compound, space group, system, lab value, method, remark, result
In2GaN3, #146, "neutral vacant Ga site (site 2 of 2), 24-site supercell, all Δμ = 0 relative to the elemental phases", -, SevenNet-0+D3(BJ) (machine-learned potential), -, defect formation energy 7.13 eV
SrMoO4, #63, "(100) surface, 7.6 Å thick layer", -, DFT (r2SCAN), -, IP 7.77 eV
L12 TiRh3, -, "Y incorporated on the Rh sublattice, 1 of 24 replaced", -, r²SCAN+SOC, -, DOS within ~0.4 eV of EF 0.800 states/eV per atom
2H-NbSe2, #194, -, -, vdW-DF-cx, -, DOS within ~0.4 eV of EF 0.746 states/eV per atom
CoI2O6, #4, "N incorporated on the O sublattice (site 1 of 6), 1 of 24 replaced", "undoped CoI2O6 (P21): band gap = 3.7 eV (powder, optical absorption edge)", PBE0, doubtful, theoretical largest Eg near the Fermi energy 3.118 eV
MnFeAl, #129, "(110) surface, 7.9 Å thick layer", -, DFT (PBEsol), -, total magnetic moment per atom 0.62 μB per atom
Y2PtNiC, #123, "neutral vacant C site, 30-site supercell, all Δμ = 0 relative to the elemental phases", -, DFT (PBEsol), -, defect formation energy 0.76 eV
HfZr2TaN4, #156, "neutral vacant Zr site (site 2 of 2), 32-site supercell", -, DFT (PBEsol), -, DOS within ~0.4 eV of EF 0.319 states/eV per atom
Zr2AuGe2, #127, "Hf incorporated on the Zr sublattice, 1 of 12 replaced", -, PET-MAD-S 1.6 (machine-learned potential), -, substitutional energy 0.46 eV
LiRaFeF6, P312, "(11-20) surface, 10.6 Å film", -, DFT (r2SCAN), -, IP 7.61 eV
HfTe5, -, sheet, -, TASK, doubtful, IP 4.89 eV
Rb3Na2AuSb2, #166, "Si incorporated on the Sb sublattice, 1 of 8 replaced", -, hybrid DFT (HSE06), -, cell spin magnetic moment 1 μB; highest spin moment of any atom 0.166 μB
wolframite InNbO4, -, -, -, evGW0@r²SCAN, -, theoretical bandgap 5.03 eV
LaRhIn2, Cmcm, "(001) surface, 11.9 Å film", -, optB88-vdW, doubtful: it includes the strain energy of another functional's geometry, γ_surf 1.15 J/m2
Ga4SiGeTe2, #82, -, -, HSEsol, doubtful: it includes the strain energy of another functional's geometry, mixing energy relative to Ga2GeTe and Ga2SiTe in the I-42d structure 0.400 meV per atom
Ti6Cr2C3N5, #1, "F incorporated on the N sublattice (site 4 of 5), 1 of 10 replaced", -, DFT (PBEsol), -, substitutional energy -0.50 eV
Sr2SnO2S2, #12, "Se incorporated on the S sublattice, 1 of 8 replaced", -, DFT (PBEsol), -, substitutional energy 0.27 eV
CuPt-ordered Ga2PAs, -, "(11-20) surface, 7.8 Å thick layer", -, DFT (r2SCAN), -, IP 5.40 eV
IrNi3Ge2, #26, "Si incorporated on the Ge sublattice (next to 4 Ir and 5 Ni), 1 of 8 replaced", -, DFT (PBEsol), -, substitutional energy -0.97 eV
CsRbPtBi2, #63, -, -, hybrid DFT (HSE06), -, ΔHf -0.48 eV per atom
SrTa2O6, #123, -, SrTa2O6 (phase not stated): band gap = 4.4 eV (powder), DSH, -, theoretical largest Eg near the Fermi energy 4.699 eV; theoretical HOMO-LUMO energy gap ΔEHL 4.699 eV
ZnMoN2, #186, "(11-20) surface, 4.3 Å thick layer", -, hybrid DFT (HSE06), doubtful: it includes the strain energy of another functional's geometry, γ_surf 1.88 J/m2
SrGeSe3, C2/m, "(001) surface, 9.4 Å film", -, hybrid DFT (HSE06), -, E_vac − E_CBM 3.10 eV
Y2Pt2Sn, #127, -, -, TM, -, DOS within ~0.4 eV of EF 0.531 states/eV per atom
CsNbCl6, #166, "Zr incorporated on the Nb sublattice, 1 of 4 replaced", -, SCAN+rVV10, -, cell spin magnetic moment 0.998 μB; highest spin moment of any atom 0.096 μB
Zr3Ta2AlC2, #156, "Cd incorporated on the Al sublattice, 1 of 4 replaced", -, DFT (PBEsol), -, DOS within ~0.4 eV of EF 0.664 states/eV per atom
AgInSn, #160, "(11-20) surface, 8.4 Å thick layer", -, r²SCAN+SOC, -, DOS within ~0.2 eV of EF 0.352 states/eV per atom
YScN2, #5, "C incorporated on the N sublattice (site 1 of 3), 1 of 24 replaced", -, hybrid DFT (HSE06), -, substitutional energy 4.54 eV
Mg2SiO4, #36, "As incorporated on the Si sublattice, 1 of 6 replaced", "undoped Mg2SiO4 (forsterite, Pnma): optical gap = 7.5 eV (single crystal, onset of absorption, possibly excitonic, band gap may be higher, optical transmission)", r²SCAN+rVV10, doubtful, theoretical largest Eg near the Fermi energy 2.418 eV
TaAu, #123, "(110) surface, 12.2 Å thick layer", -, r²SCAN+D3(BJ), -, γ_surf 2.54 J/m2
MgYCuP2, #156, "(11-20) surface, 8.0 Å thick layer", -, WC, doubtful: it includes the strain energy of another functional's geometry, γ_surf 1.22 J/m2
VCuAl, #129, "W incorporated on the vanadium sublattice, 1 of 8 replaced", -, hybrid DFT (HSE06), -, substitutional energy 0.37 eV